Calculated properties

orthorhombic AsNbO₄ [Cmcm] / LDA+U / theoretical band gap Eg 1.35 eV
ZrSn2PtSe8, sheet, +0.75% biaxial strain in its plane / PBE / theoretical band gap Eg 0.29 eV
Al5BN6 [R3] / PBEsol / theoretical band gap Eg 4.33 eV
hexagonal Li-Cu-Al compound Li₆CuAl [P6̄m2] / WC / theoretical band gap Eg 0.00 eV
wurtzite ZnSe [P63mc], +1.6% uniaxial strain along [0001], other dimensions held / LDA / theoretical band gap Eg 1.41 eV [observed: unstrained ZnSe (wurtzite, P63mc): band gap 2.8 eV (300 K, direct)]
monoclinic HfGe₄SiN₈ [C2/m], uniaxial strain ε = -2.25% along [001] / HSE06@PBE / theoretical band gap Eg 2.23 eV
trigonal Cd₂SeTe [P3m1] / r²SCAN / theoretical band gap Eg 0.76 eV
orthorhombic Co-Pd-Ni compound CoPd₂Ni [Cmmm] / revPBE / theoretical band gap Eg 0.00 eV
β-cristobalite SiO₂ [Fd3̄m] / HSEsol / theoretical band gap Eg 7.21 eV [observed: SiO2 (phase not stated): band gap 9.0 eV (300 K)]
LaAgO2 [R-3m], +1% uniaxial strain along [0001] / HSE06@PBE / theoretical band gap Eg 4.29 eV
monoclinic Ti₂SiO₆ [C2], uniaxial strain ε = -3% along [001] / HSE06 / theoretical band gap Eg 5.46 eV
rutile GeO2 [P42/mnm], +6.75% shear strain between [100] and [001] / GW (G0W0 from PBE) / theoretical band gap Eg 3.03 eV [observed: unstrained GeO2 (rutile, P42/mnm): band gap 4.6 eV (single crystal, spectroscopic ellipsometry)]
monoclinic HfSnSe₂Te₂ [Pm], +1.2% (100) biaxial strain / r2SCAN+D3(BJ) / theoretical band gap Eg 0.00 eV
rhombohedral Ce-Zr compound CeZr [R3̄m], under biaxial strain of +1.5% in the (0001) plane, other dimensions fixed / RPBE / theoretical band gap Eg 0.00 eV
orthorhombic MgZn₂S₂Se [Imm2] / PBE+SOC / theoretical band gap Eg 2.08 eV
SrSbSe2F [P4/nmm], +2.4% biaxial strain in the (001) plane / RPBE+D3 / theoretical band gap Eg 0.00 eV
orthorhombic Zn₅SSe₂Te₂ [Imm2], uniaxial strain ε = -0.8% along [100] / r²SCAN / theoretical band gap Eg 1.51 eV
rhombohedral SnGe₅N₈ [R3̄m], uniaxial strain ε = -1% along [11̄00] / HSE06@PBE / theoretical band gap Eg 2.18 eV
cubic cobalt silicide (Co₂Si) [Fm3̄m], spins antiparallel between neighbouring (111) planes / PBE / theoretical band gap Eg 0.00 eV [observed: Co2Si (Pnma): band gap 0 eV (metallic, no gap)]
hexagonal cesium magnesium bromide (CsMgBr₃) [P6₃/mmc], fixed CsCdBr₃ cell / HSE06@PBE / theoretical band gap Eg 5.27 eV
AgBiPCl [Pm], at 1.5 GPa / LDA (remark: doubtful) / theoretical band gap Eg 0.00 eV
tetragonal Mg₂SnSiN₄ [I4̄] / PBE0@PBE / theoretical band gap Eg 4.04 eV
SiSSe [P3m1], on the lattice of GeSSe / PBE0 / theoretical band gap Eg 2.14 eV
BiTeI, free-standing 2D crystal, isotropic in-plane strain of +2% / HSE03 / theoretical band gap Eg 1.82 eV